Calculated properties

compound & space group & case & theory & remark & result & experimental value \\
\hline
Ag$_2$BiO$_3$ & Pc & - & PBEsol & doubtful: it relaxed to a cell whose proportions differ from the given one's by over 8% & volume 15 Å³/atom & volume = 14.99 Å³/atom (diffraction) \\
CdCrO$_2$ & P4/mmm & - & rev-vdW-DF2 & not the ground state & net moment 0.8 μB/atom & - \\
α-germanium nitride & - & - & r2SCAN & - & volume 12 Å³/atom & - \\
CoMn & P4/mmm & -1% isotropic strain within the (110) plane & WC & - & net moment 0.4 μB/atom & - \\
beta-manganese dioxide & - & -0.5% isotropic strain within the (001) plane & r2SCAN & - & calculated band gap 0.4 eV & unstrained MnO2 (P42/mnm): band gap = 0.26 eV (powder) \\
CrF$_{10}$K$_2$Mn & Pmc2$_1$ & - & PBE+U & - & calculated gap between filled and empty bands at the mesh's k-points, which can be wider than the band gap (0 if under 0.1 eV) 1.80 eV & - \\
bazirite (barium zirconium silicate) & - & - & PBE & - & volume 15 Å³/atom & - \\
Cr$_3$OSn & P$\bar{4}$m2 & - & PET-OMat-S (machine-learned potential) & doubtful & bulk modulus 60 GPa & - \\
Al$_6$Co$_2$Pt & Immm & - & PBE & without LO-TO splitting & top optical phonon 347 cm-1 & - \\
N$_5$NbTi$_4$ & C2/m & +2% (010) biaxial strain, out-of-plane dimension fixed & r2SCAN & - & mean distance to the nearest neighbour 2.139 Å; shortest distance from Ti to its first shell of neighbours 2.120 Å; longest distance from Ti to its first shell of neighbours 2.186 Å & - \\
zinc-blende GeSi & F$\bar{4}$3m & - & GFN1-xTB (tight binding) & - & calculated smallest direct gap 1.857 eV & - \\
In3GaAl2As6 & P3m1 & - & PBEsol & - & density 4.981 g/cm³; mean distance to the nearest neighbour 2.520 Å; lattice constant a 4.157 Å; lattice constant c 20.44 Å; mean distance from the As site to its 4 nearest neighbours 2.550 Å & - \\
Al$_2$Ga$_3$InN$_3$P$_3$ & P31m & +3% isotropic strain within the (11$\bar{2}$0) plane & PBE & - & volume 17 Å³/atom & - \\
trigonal GeTa4C4Sn & P3m1 & - & PBEsol & - & volume 16 Å³/atom & - \\
AsBiGa$_2$ & P$\bar{4}$m2 & pressure: 2 GPa & LDA & - & density of states within about 0.2 eV of the Fermi level 0.391 states/eV per atom; mean Fermi velocity 10.61 10⁵ m/s & - \\
lithium hexafluorozirconate (Li$_2$ZrF$_6$) & P$\bar{3}$1m & - & PBEsol & - & volume 11 Å³/atom & volume = 11.09 Å³/atom (diffraction) \\
cobalt aluminide (CoAl) & P$\bar{6}$m2 & - & PBE & - & net moment 0.3 μB/atom & - \\
Zn3Bi2 & Pn-3m & - & SevenNet-l3i5 (machine-learned potential) & - & lowest optical phonon at the zone centre (negative if imaginary) -46.83 cm⁻¹ & - \\
zinc-blende aluminum nitride & - & - & r2SCAN & - & calculated smallest direct gap 4.897 eV & AlN (F-43m): smallest direct gap = 5.93 eV (film, spectroscopic ellipsometry) \\
Co$_2$HfSi$_2$ & I4/mmm & -3% isotropic strain within the (001) plane & PBE & - & strain normal to the (001) plane 2.304 % & - \\
AsBaMnP & I4/mmm & pressure: 0.5 GPa & PBEsol & - & largest spin moment on one atom 2.772 μB & - \\
Hf$_2$O$_6$SnSr & Pmm2 & - & MACE-MPA-0 (machine-learned potential) & without LO-TO splitting & top optical phonon 768 cm-1 & - \\
Ge$_2$N$_4$Sn & R3m & +0.8% isotropic strain within the (0001) plane & PBE & - & strain normal to the (0001) plane -0.312 % & - \\
L21 Co$_2$GeNi & - & - & PBE & - & net moment 0.7 μB/atom & - \\
Mg$_2$O$_7$Zn$_5$ & Cm & -1.2% isotropic strain within the (001) plane & SevenNet-0 (machine-learned potential) & - & volume 12 Å³/atom & - \\
Cs2CaH2Cl2 & P4/mmm & - & PBE+D3(BJ) & doubtful: the cell is unstable against strain in DFT & elastic constant C11 36.15 GPa; elastic constant C12 19.92 GPa; elastic constant C13 -0.38 GPa; elastic constant C33 10.50 GPa; elastic constant C44 -5.65 GPa & - \\
Pb2HfTiO6 & Fm-3m & - & PBEsol & - & energy of formation -2.4 eV/atom & - \\
calcite-type strontium carbonate & - & - & PBEsol & - & hole mass (harmonic mean over directions) 2.460 m_e & - \\
AlAsC$_2$Ti$_4$ & P$\bar{6}$m2 & uniaxially strained by +3% along [1$\bar{1}$00] & r2SCAN & - & lattice constant a 3.187 Å; lattice constant c 12.82 Å; density 4.774 g/cm³; mean distance to the nearest neighbour 2.286 Å; shortest distance from Ti to its first shell of neighbours 2.127 Å; longest distance from Ti to its first shell of neighbours 2.189 Å & - \\
Al$_2$N$_4$SnZn & Pm & - & PET-OMat-S (machine-learned potential) & - & volume 12 Å³/atom & - \\
K2NiF4-type O$_4$Sr$_2$Zr & - & uniaxially strained by -2.4% along [001] & LDA & doubtful & hole mass (harmonic mean over directions) 1.473 m_e & - \\
hexagonal tungsten mononitride & P$\bar{6}$m2 & - & PBEsol & without LO-TO splitting & top optical phonon 483 cm-1 & - \\